With DFT (r2SCAN), we obtain for Sr₃Ba₃SSe₃Te₂ (Cm, #8) a mean electronic relative permittivity of 4.919 and a long-wavelength refractive index (mean over directions) of 2.218.
Calculations on AlGaTe₂ (P-6m2, #187) with DFT-LDA (remark: doubtful) yield a mean electronic relative permittivity of 9.513 and a long-wavelength refractive index (mean over directions) of 3.084.
When CdGa2Te4 (I-4) is measured, the refractive index is 3 (spectroscopic ellipsometry). Calculations on cadmium gallium telluride (CdGa₂Te₄) (P-42m, #111) with HLE16 (remark: doubtful) yield a mean electronic relative permittivity of 7.234 and a long-wavelength refractive index (mean over directions) of 2.690.
With DFT (PBEsol), we obtain for CsK4CuO2Se (P4/mmm) (+0.75% uniaxial strain along [001]) (remark: doubtful) a mean electronic relative permittivity of 3.473 and a long-wavelength refractive index (mean over directions) of 1.864.
With DFT (PBEsol), we obtain for Al₃P₂As (P-4m2, #115) (remark: doubtful) a mean electronic relative permittivity of 8.739, a mean lattice thermal conductivity at 300 K of 35.62 W/(m K), a lattice thermal conductivity across the c axis at 300 K of 41.93 W/(m K), a lattice thermal conductivity along the c axis at 300 K of 22.99 W/(m K), a mean lattice thermal conductivity at 300 K with a single isotope of each element of 35.62 W/(m K) and a long-wavelength refractive index (mean over directions) of 2.956.
With DFT (r2SCAN), we obtain for CuYTeS (Cm, #8) (remark: doubtful) a mean electronic relative permittivity of 9.444 and a long-wavelength refractive index (mean over directions) of 3.073.
With DFT (PBEsol), we obtain for Zn₂NaRbP₂ (P-3m1, #164) (remark: doubtful) a mean electronic relative permittivity of 8.817 and a long-wavelength refractive index (mean over directions) of 2.969.
With DFT (PBEsol), we obtain for B₂NP (P-4m2, #115) (remark: doubtful) a mean electronic relative permittivity of 8.465 and a long-wavelength refractive index (mean over directions) of 2.909.
With DFT (PBEsol), we obtain for kesterite ZnAg₂SiSe₄ (remark: doubtful) a mean electronic relative permittivity of 8.795 and a long-wavelength refractive index (mean over directions) of 2.966.
Calculations on Ca₅SrO₆ (C2/m, #12) with r2SCAN+D4 yield a mean electronic relative permittivity of 3.526 and a long-wavelength refractive index (mean over directions) of 1.878.
With DFT (PBEsol), we obtain for Hg₂Rb₂TeSe (C2/m, #12) a mean electronic relative permittivity of 5.093 and a long-wavelength refractive index (mean over directions) of 2.257.
Calculations on TiAl₂CaO₆ (R3, #146) with r2SCAN+D3(BJ)-ATM yield a mean electronic relative permittivity of 4.055, a long-wavelength refractive index (mean over directions) of 2.014 and a birefringence (extraordinary less ordinary index) of -0.091.
With DFT-LDA, we obtain for FrKF2 (R-3m) (-3.6% biaxial strain in the (0001) plane) a mean electronic relative permittivity of 2.450, a long-wavelength refractive index (mean over directions) of 1.565 and a birefringence (extraordinary less ordinary index) of -0.041.
In the lab, Y2S3 (P21/m) shows a refractive index of 2.61 (at 589 nm). Calculations on diyttrium trisulfide (Y₂S₃) (Fddd, #70) with r2SCAN+D3(BJ) yield a mean electronic relative permittivity of 5.359 and a long-wavelength refractive index (mean over directions) of 2.315.
Experiment gives GaN (F-43m) an electronic permittivity of 5.35 (zinc blende, single crystal, 300 K) and a refractive index of 2.5 (zincblende, at 413 nm). With r2SCAN+D4, we obtain for zinc-blende GaN (F-43m) a mean electronic relative permittivity of 5.454, a long-wavelength refractive index (mean over directions) of 2.335 and a birefringence (extraordinary less ordinary index) of 0.000.
With DFT-LDA, we obtain for barium aluminum tantalate (Ba₂AlTaO₆) (Fm-3m, #225) (keeping the Sr₂AlTaO₆ lattice) a mean electronic relative permittivity of 4.738, a long-wavelength refractive index (mean over directions) of 2.177 and a birefringence (extraordinary less ordinary index) of 0.000.
Experiment gives TiO2 (anatase, I41/amd) a refractive index of 2.52 (mean index). Experiment gives TiO2 (phase not stated) a size of the birefringence of 0.287 (single crystal). Experiment gives TiO2 (rutile, P42/mnm) an electronic permittivity of 7.37 (weighted mean over directions). With PBEsol+U, we obtain for pyrite-type titanium(IV) oxide (Pa-3, #205) a mean electronic relative permittivity of 8.152, a long-wavelength refractive index (mean over directions) of 2.855 and a birefringence (extraordinary less ordinary index) of 0.000.
With DFT (PBEsol), we obtain for Bi₂SrS₄ (Cmcm, #63) (remark: doubtful) a mean electronic relative permittivity of 11.51 and a long-wavelength refractive index (mean over directions) of 3.392.
With DFT (PBEsol), we obtain for In₂YCsI₅Br (P1, #1) a mean electronic relative permittivity of 4.637 and a long-wavelength refractive index (mean over directions) of 2.153.
With LDA+U, we obtain for TiIn₂ZnO₆ (R3, #146) a mean electronic relative permittivity of 5.246, a long-wavelength refractive index (mean over directions) of 2.291 and a birefringence (extraordinary less ordinary index) of -0.112.
With DFT (PBEsol), we obtain for Ca₃BaS₄ (Cmmm, #65) a mean electronic relative permittivity of 5.225 and a long-wavelength refractive index (mean over directions) of 2.286.
Calculations on CaSr₃N₂Br₂ (R-3m, #166) with DFT (PBEsol) (remark: doubtful) yield a mean electronic relative permittivity of 5.456 and a long-wavelength refractive index (mean over directions) of 2.336.
Calculations on ScInAu₂Se₃S (P1, #1) with DFT (PBEsol) (remark: doubtful) yield a mean electronic relative permittivity of 11.78 and a long-wavelength refractive index (mean over directions) of 3.432.
With DFT (PBEsol), we obtain for AgSrPO₄ (Cmcm, #63) a mean electronic relative permittivity of 3.506 and a long-wavelength refractive index (mean over directions) of 1.872.